{"formula": "vacancy-ordered double perovskite Cs2PtCl6", "sg": "Fm-3m", "case": "uniaxially strained by +1.6% along [110], zero transverse strain", "xc": "GW (G₀W₀@r2SCAN)", "computed band gap E_g [eV]": 4.59, "lab value": "unstrained Cs2PtCl6 (Fm-3m): optical gap = 2.16 eV (powder)"}
{"formula": "RbPbBi", "sg": "P63mc", "case": "+3% (11-20) biaxial strain", "xc": "PBE0", "computed band gap E_g [eV]": 0.93}
{"formula": "MnSe", "sg": "P-3m1", "xc": "TASK", "remark": "not the ground state", "computed band gap E_g [eV]": 0.00, "lab value": "MnSe (NaCl type, Fm-3m): band gap = 2.5 eV"}
{"formula": "Ca2Ta2O7", "sg": "C2/m", "xc": "M05-2X", "computed band gap E_g [eV]": 9.37}
{"formula": "ZnAl2O4", "sg": "Cmcm", "xc": "r2SCAN", "computed band gap E_g [eV]": 4.34}
{"formula": "ZrTaVMoS8", "sg": "Pmm2", "xc": "HSE06+D3(BJ)", "computed band gap E_g [eV]": 0.00}
{"formula": "MoAl12", "sg": "Im-3", "xc": "PBEsol+SOC", "computed band gap E_g [eV]": 0.00}
{"formula": "VW3S2Se6", "sg": "P-6m2", "xc": "HSE06+D3(BJ)", "remark": "doubtful", "computed band gap E_g [eV]": 0.81}
{"formula": "Sn2BiSbTe5", "sg": "Cmc21", "xc": "r2SCAN0", "computed band gap E_g [eV]": 0.84}
{"formula": "USb2", "sg": "P4/nmm", "case": "+1% uniaxial strain along [110]", "xc": "PBEsol", "computed band gap E_g [eV]": 0.00, "lab value": "unstrained USb2 (P4/nmm): band gap = 0 eV (a metal, no gap)"}
{"formula": "Ge6H22N2O6P2", "sg": "P21/c", "xc": "vdW-DF-C09", "computed band gap E_g [eV]": 3.85}
{"formula": "C8H8OS2", "sg": "P-1", "case": "+1.5% (001) biaxial strain", "xc": "vdW-DF-cx", "computed band gap E_g [eV]": 2.03}
{"formula": "AsS", "sg": "C2/c", "case": "P = 3 GPa", "xc": "M11", "remark": "doubtful: differences from other cells or methods may come from unequal k-meshes, smearings or other settings", "computed band gap E_g [eV]": 6.19, "lab value": "AsS (realgar, P21/c) at ambient pressure: band gap = 2.5 eV"}
{"formula": "Zr2MnCu", "sg": "P4/mmm", "case": "P4/mmm ordering, 67% unlike pairs", "xc": "PBEsol", "computed band gap E_g [eV]": 0.00}
{"formula": "GaAl2As3", "sg": "P3m1", "case": "under biaxial strain of +3.6% in the (0001) plane, other dimensions fixed", "xc": "optB88-vdW", "computed band gap E_g [eV]": 0.50}
{"formula": "Zr3TaMo8", "sg": "R3m", "xc": "OFR2", "computed band gap E_g [eV]": 0.00}
{"formula": "LaGd2SnO", "sg": "P4/mmm", "xc": "WC", "remark": "not the ground state", "computed band gap E_g [eV]": 0.00}
{"formula": "Sb3Se4", "sg": "R-3m", "case": "uniaxially strained by -3.6% along [11-20], zero transverse strain", "xc": "HSE06+D3(BJ)", "computed band gap E_g [eV]": 0.00}
{"formula": "ZrPt4Se8Te2", "sg": "P3m1", "case": "lattice fixed to that of VPt4Se8Te2", "xc": "HSE06+D3(BJ)", "computed band gap E_g [eV]": 0.00}
{"formula": "BeTe", "sg": "F-43m", "case": "-1.2% uniaxial strain parallel to [110]", "xc": "HSE06", "computed band gap E_g [eV]": 2.54, "lab value": "unstrained BeTe (zinc blende, F-43m): band gap = 2.8 eV (300 K, indirect, optical reflection)"}
{"formula": "CaCuO2", "sg": "Cmmm", "case": "P = 16 GPa", "xc": "HSE12", "remark": "doubtful", "computed band gap E_g [eV]": 0.27, "lab value": "CaCuO2 (P4/mmm) at ambient pressure: band gap = 1.5 eV"}
{"formula": "AsCl3", "sg": "R-3", "case": "P = 6 GPa", "xc": "TASK", "computed band gap E_g [eV]": 4.07}
{"formula": "VFe2Ge", "sg": "I4/mmm", "xc": "PBEsol", "computed band gap E_g [eV]": 0.00}
{"formula": "Ca2AuCu4As3", "sg": "P-4m2", "xc": "HSE06", "computed band gap E_g [eV]": 0.00}